At the GGA-PBE level, LiMn₆P₄ (No. 166) shows an energy of formation of -0.42 eV/atom.

At the PET-OMat-S (machine-learned potential) level, AuCuI₂ (No. 160) shows a shear modulus (Hill average) of 10.04 GPa, a Young's modulus (Hill average) of 27.51 GPa, an elastic constant C11 of 46.81 GPa, an elastic constant C12 of 25.81 GPa, an elastic constant C13 of 28.48 GPa and an elastic constant C33 of 62.91 GPa.

According to r²SCAN, ZnCdAl₄Se₈ (No. 5) has a theoretical band gap of 2.73 eV.

At the GGA-PBE level, La₂ScAl₃O₉ (No. 164) shows a hole mass (harmonic mean over directions) of 0.805 m_e.

At the LDA level, BiCoO₃ (No. 161) (under biaxial strain of -1% in the (0001) plane) (remark: doubtful: the average over energy may be far from the value at the Fermi level itself, and can even change the other way) shows a density of states within about 0.2 eV of the Fermi level of 0.353 states/eV per atom.

According to MACE-MPA-0 (machine-learned potential), Ni₃Cu₃Sn₂ (No. 6) (remark: without LO-TO splitting) has a top optical phonon of 214 cm-1.

According to PET-MAD-S 1.6 (machine-learned potential), Zr₄TaNbMo₂N₈ (No. 42) (under biaxial strain of +3% in the (001) plane) has a volume of 11.6 Å³/atom.

According to GGA-PBE, hcp Rh (P63/mmc) (+2.4% uniaxial strain along [11-20], other dimensions held) (remark: without LO-TO splitting) has a top optical phonon of 227 cm-1.

According to LDA, CdCl₂ (No. 115) (remark: doubtful: it relaxed to a cell whose proportions differ from the given one's by over 8%) has an energy of formation of -1.32 eV/atom. In the lab, CdCl2 (R-3m) shows a formation enthalpy of -389 kJ/mol (298 K).

At the r²SCAN level, wurtzite CuCl shows a theoretical smallest direct gap of 0.997 eV. Experiment gives CuCl (F-43m) a band gap of 3.4 eV (4 K).

According to rev-vdW-DF2, VSnZrSe6 (P3m1) has a volume of 23.8 Å³/atom.

At the MACE-MPA-0 (machine-learned potential) level, LiBaBi (No. 187) shows a lowest optical phonon at the zone centre (negative if imaginary) of 51.80 cm⁻¹.